| formula | space group | case | measured | method | remark | result |
|---|---|---|---|---|---|---|
| CdMnCl₄ | - | two-dimensional (2D) nanosheet, +2% uniaxial strain in its plane, at right angles to a shortest lattice vector, other dimensions held | - | DFT (PBEsol) | - | largest atomic spin magnetic moment 4.329 μ_B; elastic strain energy 1.078 meV atom⁻¹; 2D uniaxial stress σ (positive in tension) 0.632 N/m |
| Rb2Sb2Ni2O7 | P-3m1 | - | - | r2SCAN meta-GGA | - | largest atomic spin magnetic moment 1.850 μ_B |
| orthorhombic Hf₂TaTiO₈ | Pmm2, orthorhombic | - | - | DFT-LDA | - | largest atomic spin magnetic moment 0.438 μ_B |
| PtFeBO4 | Pnma | - | - | r2SCAN meta-GGA | - | largest atomic spin magnetic moment 4.090 μ_B |
| monoclinic La₂NiSnO₆ | P2₁/c, monoclinic | spins alternating (001) planes | - | r2SCAN+rVV10 | - | largest atomic spin magnetic moment 1.646 μ_B; energy with respect to the ferromagnetically initialized state -7.65 meV per Ni atom |
| cubic Y₂Mn₂S₇ | Fd-3m, cubic | spins ferromagnetic | - | DFT (PBEsol) | - | largest atomic spin magnetic moment 2.849 μ_B |
| cubic Sr₂NiWO₆ | - | at 2 GPa | Sr2NiWO6 (I4/m): ordered moment 1.9 μB (for Ni, give or take 0.2, at 1.5 K, by neutron diffraction, on a powder) | DFT (PBE) | - | largest atomic spin magnetic moment 1.595 μ_B |
| trigonal Ca₃Co₂Pt₂P₄ | P-3m1, trigonal | - | - | DFT (PBE) | - | largest atomic spin magnetic moment 0.180 μ_B |
| monoclinic Sr₃MnRhO₆ | C2/c, monoclinic | - | - | PBE+U | - | largest atomic spin magnetic moment 4.010 μ_B |
| triclinic KCoSi₃O₈ | P-1, triclinic | - | - | r2SCAN meta-GGA | - | largest atomic spin magnetic moment 3.040 μ_B |
| orthorhombic MgMnF₄ | Cmmm, orthorhombic | on the lattice of MgCoF4 | - | HSE06 hybrid DFT | - | largest atomic spin magnetic moment 4.639 μ_B |
| orthorhombic MgCo₄Ni₂Si₆ | Cmmm, orthorhombic | - | - | DFT (PBE) | - | largest atomic spin magnetic moment 0.130 μ_B |
| orthorhombic HfVCo₇ | Cmme, orthorhombic | - | - | DFT (PBE) | - | largest atomic spin magnetic moment 1.300 μ_B |
| tetragonal Pb₂HfMnO₆ | P4mm, tetragonal | - | - | r2SCAN meta-GGA | - | largest atomic spin magnetic moment 2.890 μ_B |
| MnPS₃ | - | two-dimensional (2D) nanosheet | - | PBEsol+U | not the ground state | largest atomic spin magnetic moment 4.512 μ_B |
| monoclinic Mn₅SbFe₂O₁₂ | Cm, monoclinic | - | - | r2SCAN meta-GGA | - | largest atomic spin magnetic moment 4.080 μ_B |
| Li4Mn3O6 | P1 | - | - | PBE+U | - | largest atomic spin magnetic moment 4.540 μ_B |
| orthorhombic MnS | Cmc2₁, orthorhombic | -2.25% uniaxial strain along [100], other dimensions held | unstrained MnS (α, Fm-3m): ordered moment 5 μB (for Mn, 4.2 K) | DFT (PBE) | - | largest atomic spin magnetic moment 3.997 μ_B; elastic strain energy 2.868 meV atom⁻¹; uniaxial stress (+ tensile, − compressive) -1.801 GPa |
| monoclinic CoVP₂O₈ | P2₁/m, monoclinic | - | - | r2SCAN meta-GGA | - | largest atomic spin magnetic moment 2.760 μ_B |
| tetragonal LaYV₂O₆ | P4/mmm, tetragonal | - | - | HSE03 | not the ground state; doubtful | largest atomic spin magnetic moment 1.394 μ_B |
| monoclinic NaVPO₅ | C2/c, monoclinic | spins ferromagnetic | - | r2SCAN meta-GGA | doubtful: two programs disagree under PBEsol | largest atomic spin magnetic moment 1.027 μ_B |
| cubic LaCoO₃ | Pm-3m, cubic | at 7.5 GPa | - | DFT (PBEsol) | doubtful | largest atomic spin magnetic moment 1.322 μ_B |
| monoclinic Bi₆Fe₂Ti₃O₁₈ | Cm, monoclinic | - | - | r2SCAN meta-GGA | - | largest atomic spin magnetic moment 4.130 μ_B |
| ScCuCr3O8 | P63mc | - | - | PBE+U | - | largest atomic spin magnetic moment 2.620 μ_B |